Q: What does rVV10 give for β-As2Te3 (remark: doubtful: two programs disagree under rVV10)?
A: The mean atomic volume is 29.1 Å3/atom.
When As2Te3 (C2/m) is measured, the volume is 28.47 Å³/atom (diffraction).

Q: What does HISS give for the monoclinic Mo8W2Ta (110) surface in C2/m (d_slab = 12.4 Å)?
A: The N(E) within ~0.2 eV of EF is 0.491 states/eV per atom.

Task: estimate the vdW-DF result for Nb on the Ga site in hexagonal GaV2C in P6_3/mmc (substituted fraction x = 1/8) (remark: doubtful: it includes the strain energy of another functional's geometry).
Answer: energy of substitution 0.59 eV

Task: estimate the DFT (LDA) result for the (100) surface of HfGe2BiO8 in I-4m2 (10.2 Å film) (remark: doubtful: it includes the strain energy of another functional's geometry).
Answer: γ_surf 0.91 J/m2

Task: estimate the rVV10 result for a two-dimensional (2D) nanosheet of monoclinic Ta2HfTe6 in C2/m (1-layer-thick film).
Answer: cleaving energy 0.48 J/m2

Task: estimate the WC result for MgZnGeSi2O8 in Cm (remark: doubtful: it includes the strain energy of another functional's geometry).
Answer: enthalpy of formation -2.27 eV atom⁻¹

Task: estimate the r²SCAN+D3(BJ) result for triclinic HfSeTe in P1.
Answer: N(E) within ~0.4 eV of EF 0.137 states/eV per atom

Task: estimate the DFT-r2SCAN result for the tetragonal NiRh3 (100) surface in I4/mmm (d_slab = 3.7 Å).
Answer: N(E) within ~0.2 eV of EF 1.168 states/eV per atom, spin polarization near EF -42.76 % and highest spin moment of any atom 1.264 Bohr magnetons

Q: What does DFT-HSE06 give for trigonal SnGe2Se2Te in P3m1?
A: The theoretical width of the largest electronic gap close to EF is 0.505 eV and the theoretical energy gap between occupied and unoccupied states is 0.505 eV.

Q: What does DFT-r2SCAN give for the (100) surface of YPt2In in P21/m (10.5 Å film)?
A: The γ_surf is 0.93 J/m2.

Task: estimate the DFT-PBEsol result for cubic GaCoGe in F-43m.
Answer: second-order elastic constant C44 50.02 GPa, Poisson's ratio (Hill) 0.355, longitudinal wave speed cL in a polycrystal 5.082 km s⁻¹, transverse elastic wave velocity in the polycrystal 2.411 km s⁻¹ and Debye temperature from elastic constants 331.9 K

Task: estimate the HISS result for a two-dimensional (2D) nanosheet of trigonal AlGeTe3 in P-31m (2 ML).
Answer: theoretical Eg 2.11 eV

Q: What does DFT-r2SCAN give for the (100) surface of CeRu2P2 in I4/mmm (8.0 Å film)?
A: The theoretical Eg is 0.00 eV.

Q: What does r²SCAN+D3(BJ)-ATM+SOC give for neutral Li in an interstitial position in trigonal PtNbHfS6 in P3m1 (supercell size: 36 atoms)?
A: The N(E) within ~0.4 eV of EF is 0.271 states/eV per atom.

Q: What does DFT-PBEsol give for the monoclinic Ir3Y (100) surface in C2/m (d_slab = 8.6 Å)?
A: The E_vac − EF is 4.49 eV.

Task: estimate the PET-OMAD-S (machine-learned potential) result for monoclinic Ta2Hf2C3 in C2/m.
Answer: minimum optical phonon frequency ω_min at the Γ point (imaginary modes negative) 143.1 cm-1

Q: What does N12-SX give for the (100) surface of SrTe2 in I4/mcm (13.8 Å film)?
A: The theoretical Eg is 1.53 eV.

Task: estimate the DFT-r2SCAN result for the orthorhombic InWO4 (010) surface in Cmmm (d_slab = 10.5 Å).
Answer: mean nearest-neighbor separation 1.987 Å, geometric slab thickness excluding atomic radii 9.671 Å and shortest interatomic distance 1.906 Å

Task: estimate the r²SCAN-L result for hexagonal Ni3Mg2As in P6_3/mmc (remark: doubtful: it includes the strain energy of another functional's geometry).
Answer: enthalpy of formation -0.36 eV atom⁻¹

Q: What does DFT-r2SCAN give for rhombohedral WV3Ta2 in R-3m?
A: The cell parameter a is 5.073 Å, the c-axis lattice parameter is 12.51 Å, the mass density is 12.48 g/cm^3, the mean nearest-neighbor separation is 2.685 Å and the average bond length from Ta to its 16 closest atoms is 3.014 Å.

Q: What does DFT-r2SCAN give for a neutral Se vacancy in triclinic Cu2BaGeS3Se in P1 (supercell size: 32 atoms)?
A: The average outward relaxation of the first-neighbor shell around the defect is -0.076 Å and the largest displacement magnitude among host-lattice atoms is 1.025 Å.

Q: What does HISS give for the orthorhombic GaHf3N (110) surface in Cmcm (d_slab = 9.5 Å) (remark: doubtful: it includes the strain energy of another functional's geometry)?
A: The γ_surf is 2.41 J/m2.

Q: What does DFT-PBEsol give for the tetragonal Mn5VNb4 (110) surface in P4/mmm (d_slab = 8.5 Å) (remark: doubtful)?
A: The N(E) within ~0.2 eV of EF is 0.892 states/eV per atom, the spin polarization near EF is -17.10 % and the highest spin moment of any atom is 1.425 Bohr magnetons.

Q: What does DFT (LDA) give for Al on the Ga site in rhombohedral GaIr3Y2 in R-3m (substituted fraction x = 1/4)?
A: The N(E) within ~0.4 eV of EF is 0.617 states/eV per atom.